Calculated properties

formula & symmetry & case & functional & remark & result & expt. \\
\hline
tetragonal ordered Li3OCl0.5Br0.5 & P4/mmm, no. 123 & - & DFT-LDA & doubtful & directional harmonic mean hole mass ⟨1/mh*⟩⁻¹ 1.040 m0 & - \\
monoclinic In4HfGeSi2O14 & Cm, no. 8 & - & DFT (PBEsol) & - & formation enthalpy -2.24 eV per atom & - \\
V2O5 & - & atomically thin sheet & r2SCAN meta-GGA & - & ionization potential (IP) 9.18 eV & - \\
AuInSe2 & P3m1 & - & DFT (PBEsol) & - & electronic density of states near the Fermi level (within about 0.2 eV) 0.187 states/eV per atom; Fermi-surface average of vF 3.723 10⁵ m/s & - \\
rock-salt ZrN & Fm-3m & +1.5% uniaxial strain along [001], other dimensions held & MACE-MPA-0 (machine-learned potential) & - & energy difference ΔE with respect to the unstrained lattice 3.864 meV atom⁻¹; uniaxial normal stress (compression negative) 6.511 GPa & - \\
CuAu-I-type GaAs0.5Sb0.5 & - & biaxially strained by +2.4% in the (001) plane, cell otherwise fixed & DFT-LDA & - & energy difference ΔE with respect to the unstrained lattice 12.02 meV atom⁻¹; ⟨σ∥⟩ (tension positive) 3.053 GPa & - \\
L12-ordered PtFe3 & - & - & revPBE & - & net magnetic moment μ 2.18 Bohr magnetons per atom & saturation moment per atom 2.2 μB (Cu3Au (L1_2) type, ordered, extrapolated to 0 K, magnetization) \\
trigonal ordered In0.25Ga0.75N & P3m1, no. 156 & - & DFT (PBEsol) & - & calculated bandgap 0.68 eV & In0.25Ga0.75N (alloy, wurtzite, P63mc): band gap 2.71 eV (film, spectroscopic ellipsometry) \\
lithiophilite (LiMnPO4) & - & - & DFT (PBE) & not the ground state & formation enthalpy -2.16 eV per atom & - \\
tetragonal CaC2 & I4/mmm, no. 139 & - & r2SCAN meta-GGA & without LO-TO splitting & top zone-centre optical mode 1912 1/cm & highest zone-centre phonon 1864 cm⁻¹ (powder, Raman at room temperature) \\
tetragonal ordered Hf0.5Zr0.5O2 & P-4m2, no. 115 & (001) in-plane biaxial strain of -0.8% & DFT (PBEsol) & - & a-axis length 3.541 Å; lattice parameter c 5.172 Å; density 8.546 g cm⁻³; average nearest-neighbour interatomic distance 2.059 Å; distance from zirconium to the closest atom in its first coordination shell 2.065 Å; longest Zr bond length in the first coordination shell 2.065 Å & - \\
PdNi2 & Immm & - & SevenNet-l3i5 (machine-learned potential) & - & cell volume per atom 12.5 Å³/atom & - \\
C15 Laves phase BaPt2 & - & - & r2SCAN meta-GGA & - & compression modulus 113 GPa & - \\
rhombohedral Sb2Se2Te & R-3m, no. 166 & (0001) in-plane biaxial strain of +1% & PBE+D3 & - & cell volume per atom 29.2 Å³/atom & unstrained Sb2Se2Te (R3m): volume 28.79 Å³/atom (diffraction) \\
monoclinic ordered Cd0.25Hg0.5Zn0.25S & Cm, no. 8 & - & DFT (PBE) & - & cell volume per atom 24.9 Å³/atom & - \\
wurtzite AlAs & - & (10-10) in-plane biaxial strain of +2.4% & DFT (PBEsol) & - & lattice parameter c 6.747 Å; density 3.576 g cm⁻³; average nearest-neighbour interatomic distance 2.465 Å; distance from aluminum to the closest atom in its first coordination shell 2.465 Å; longest Al bond length in the first coordination shell 2.510 Å; ε⊥ (normal to the (10-10) plane) -1.546 % & unstrained AlAs (F-43m): density 3.73 g/cm³ (300 K) \\